Simulation summary

InGa3Te2S2 (P3m1), As substituting for Te (site 2 of 2), 1 in 8 | r2SCAN+rVV10 (remark: doubtful) | net spin magnetic moment per cell 0.333 Bohr magnetons | largest single-site spin moment (m_max) 0.028 Bohr magnetons
TiNbGe₂Si₂ (C2, monoclinic), (100) slab, 6.4-Å-thick slab | MACE-MPA-0 (machine-learned potential) | specific surface energy 1.66 J m-2
Li₃PSe₄ (I4̄2m, tetragonal), substitutional Zn on the Li site (Zn_Li) (site 2 of 2), on 1 of 12 sublattice sites | PBE | energy of substitution 1.66 eV
La3Al3N2O6 (Cm), neutral Al vacancy (4-fold site), 28-atom cell, from the pure elements | r²SCAN (remark: doubtful: it includes the strain energy of another functional's geometry) | energy of formation 8.61 eV
Hf2Zr3NbN6 (P2/m), O substituting for N (next to 1 Hf, 1 Nb and 4 Zr), 1 in 12 | SevenNet-l3i5 (machine-learned potential) | energy of substitution -1.19 eV
Sb2SeTe2 (R3m), sheet, 1 layer | HSE06@PBE (remark: doubtful) | VBM depth below vacuum 5.52 eV
NaInTe2 (I4/mcm) | PBEsol | lattice constant a 8.220 Å | c-axis length 7.124 Å | theoretical density 5.422 g/cm³ | average nearest-neighbour interatomic distance 2.988 Å | mean bond length at the Na site for 10-fold coordination 3.499 Å; vs expt.: a = 8.33, c = 7.27 Å
SnGe3 (R3m), under +0.5% of biaxial strain in the (0001) plane ({111} on the underlying cubic axes) | PBEsol | lattice constant a 4.191 Å | c-axis length 20.45 Å
ScZr2TaO8 (I-4) | PBE (remark: doubtful) | effective mass of electrons 1.68 m0
scandium aluminum indium nitride (Sc₃AlInN₅) (Imm2, orthorhombic) | PBE | harmonic mean of the directional hole effective masses 0.468 m0
Al-Cu compound AlCu (P4/mmm, tetragonal), neutral Cu vacancy defect (Vac_Cu), +1.5% biaxial (001) strain, 32-atom supercell, Cu-rich conditions | PBEsol | energy of formation 0.23 eV
GeC₅ (P3m1, trigonal), (112̄0) slab, 6.9-Å-thick slab | SCAN | calculated energy gap 0.00 eV
Ga6Se5S, As substituting for Se (site 5 of 5) in a sheet, 1 in 15 | HSE06@PBE (remark: doubtful) | VBM depth below vacuum 5.95 eV
CaF2-type NiSi₂, (111) slab, 18.9-Å-thick slab | PBEsol (remark: doubtful: it includes the strain energy of another functional's geometry) | specific surface energy 1.24 J m-2
Sn₃Si₄Ge (R3, rhombohedral) | SevenNet-0 (machine-learned potential) | elastic constant C44 16.03 GPa | frequency of the highest optical mode at Γ in the computed cell 332.3 cm^-1 | Sn₃Ge₅–Sn₃Si₅ mixing energy (R3 endmembers as reference) 7.016 meV/atom | Hill-averaged Poisson ratio 0.373 | Vickers hardness HV from an empirical formula 2.241 GPa | polycrystalline longitudinal sound velocity 3.959 km s⁻¹
Mo₃SSe₄Te (Cm, monoclinic), ultrathin sheet, 1L | LDA (remark: doubtful: it includes the strain energy of another functional's geometry) | E_f -0.66 eV/atom
Ir-Co compound IrCo (P6₃/mmc, hexagonal), (101̄0) slab, 9.2-Å-thick slab | SevenNet-0 (machine-learned potential) (remark: not the ground state) | specific surface energy 2.09 J m-2
TiGe2O6 (C2) | PBE | separation of the closest pair of atoms 1.754 Å
cobalt nickel silicide (Co₂NiSi₆) (I4/mmm, tetragonal), (100) slab, 7.5-Å-thick slab | r2SCAN+rVV10 (remark: doubtful: the cell's symmetry or starting geometry may have kept it from a lower structure) | near-Fermi-level density of states (DOS, window half-width ≈ 0.2 eV) 0.508 states/eV per atom
Sc2CO (P-6m2), neutral Cu interstitial, 32-atom cell, from the pure elements | PBE | energy of formation 1.09 eV
yttrium scandium nitride (YSc₂N₃) (P3̄m1, trigonal), neutral Y-on-Sc antisite (Y_Sc), 24-atom supercell, elemental reference states | PBE (remark: doubtful: it includes the strain energy of another functional's geometry) | energy of formation 0.98 eV
TaTiRu3Co3 (P4mm) | r²SCAN | calculated energy gap 0.00 eV
ZrNbBSi (R3m), (11-20) surface, 3.4 Å film | PBE | VBM depth below vacuum 4.11 eV
tungsten molybdenum silicide (WMoSi₄) (C2/m, monoclinic), (100) slab, 7.9-Å-thick slab | WC | near-Fermi-level density of states (DOS, window half-width ≈ 0.2 eV) 0.564 states/eV per atom